Computed values

Formula; Space group; Case; experiment; Theory; Remark; Result
wurtzite AlP; P6_3mc, no. 186; on the lattice of GaP; unstrained AlP (F-43m): electronic permittivity = 7.5 (300 K); PBEsol; -; "lowest optical phonon at the zone centre (negative if imaginary) 95.94 cm⁻¹; mean electronic relative permittivity 8.410"
tetragonal SrHfO3; I4/mcm, no. 140; -; -; PBE; doubtful; lowest optical phonon at the zone centre (negative if imaginary) -81.48 cm⁻¹
In8P7As; R3; -; -; MACE-MPA-0 (machine-learned potential); -; lowest optical phonon at the zone centre (negative if imaginary) 53.88 cm⁻¹
SnSc2Se4; I-4m2; -; -; PET-MAD-S 1.6 (machine-learned potential); -; lowest optical phonon at the zone centre (negative if imaginary) 43.96 cm⁻¹
SrZrO3; Pm-3m, no. 221; on the lattice of SrTiO3; -; WC; -; lowest optical phonon at the zone centre (negative if imaginary) -174.3 cm⁻¹
Li2InSn; Fm-3m, no. 225; at 4 GPa; -; PET-OMAD-S (machine-learned potential); -; lowest optical phonon at the zone centre (negative if imaginary) 99.36 cm⁻¹
AlNbO4; P2_1, no. 4; -; -; PBEsol; -; lowest optical phonon at the zone centre (negative if imaginary) 132.9 cm⁻¹
PdFe; P-6m2, no. 187; -; -; PET-OMat-S (machine-learned potential); -; lowest optical phonon at the zone centre (negative if imaginary) 126.1 cm⁻¹
CeY; R-3m, no. 166; -; -; PET-OMat-S (machine-learned potential); -; lowest optical phonon at the zone centre (negative if imaginary) 55.98 cm⁻¹
Pt3Ni5Si8; Cm, no. 8; -; -; PET-OMat-S (machine-learned potential); -; lowest optical phonon at the zone centre (negative if imaginary) 77.23 cm⁻¹
MgZnSe2; R3m, no. 160; +0.75% biaxial strain in the (0001) plane; -; PET-MAD-S 1.6 (machine-learned potential); -; lowest optical phonon at the zone centre (negative if imaginary) 56.61 cm⁻¹
InScO3; R-3c, no. 167; -; -; MACE-MPA-0 (machine-learned potential); -; lowest optical phonon at the zone centre (negative if imaginary) -151.6 cm⁻¹
WSTe; -; sheet, +0.5% biaxial strain in its plane; -; PET-MAD-S 1.6+D3(BJ) (machine-learned potential); -; lowest optical phonon at the zone centre (negative if imaginary) 149.6 cm⁻¹
LiCaMg2; P4/mmm, no. 123; -; -; PBE; -; lowest optical phonon at the zone centre (negative if imaginary) 143.2 cm⁻¹
NaBiF6; Fm-3m, no. 225; on the lattice of NaSbF6; -; PBEsol; -; "lowest optical phonon at the zone centre (negative if imaginary) -63.38 cm⁻¹; mean electronic relative permittivity 1.959; long-wavelength refractive index (mean over directions) 1.400; birefringence (extraordinary less ordinary index) 0.000"
GaAs; -; -3% uniaxial strain along [001], other dimensions held; -; WC; -; lowest optical phonon at the zone centre (negative if imaginary) 272.5 cm⁻¹
D03 Mn3Si; -; -; -; SevenNet-l3i5 (machine-learned potential); -; lowest optical phonon at the zone centre (negative if imaginary) 206.3 cm⁻¹
CdTeMoO6; P-421m; +2.4% biaxial strain in the (001) plane, other dimensions held; unstrained CdTeMoO6 (P-421m): size of the birefringence = 0.2219 (at 1546.7 nm, optically negative, ordinary less extraordinary index); PBE+D3(BJ); -; "lowest optical phonon at the zone centre (negative if imaginary) 28.03 cm⁻¹; mean electronic relative permittivity 4.715; long-wavelength refractive index (mean over directions) 2.171; birefringence (extraordinary less ordinary index) -0.262"
HfAuAl; F-43m, no. 216; -; -; optB88-vdW; -; lowest optical phonon at the zone centre (negative if imaginary) 157.4 cm⁻¹
Ru2RhNi; Pmmm, no. 47; -; -; PET-OMat-S (machine-learned potential); -; lowest optical phonon at the zone centre (negative if imaginary) 137.6 cm⁻¹
SrMg2CO; P3m1, no. 156; -0.8% biaxial strain in the (10-10) plane; -; PBEsol; -; lowest optical phonon at the zone centre (negative if imaginary) 129.9 cm⁻¹
B2NP; R3m, no. 160; +1.6% biaxial strain in the (11-20) plane, other dimensions held; -; GFN1-xTB (tight binding); -; lowest optical phonon at the zone centre (negative if imaginary) 284.5 cm⁻¹
InNbS4; I-4, no. 82; -; -; PBEsol; -; lowest optical phonon at the zone centre (negative if imaginary) 63.18 cm⁻¹
LaScN2; P4/mmm, no. 123; -; -; LDA; doubtful: differences from other cells or methods may come from unequal k-meshes, smearings or other settings; lowest optical phonon at the zone centre (negative if imaginary) -497.8 cm⁻¹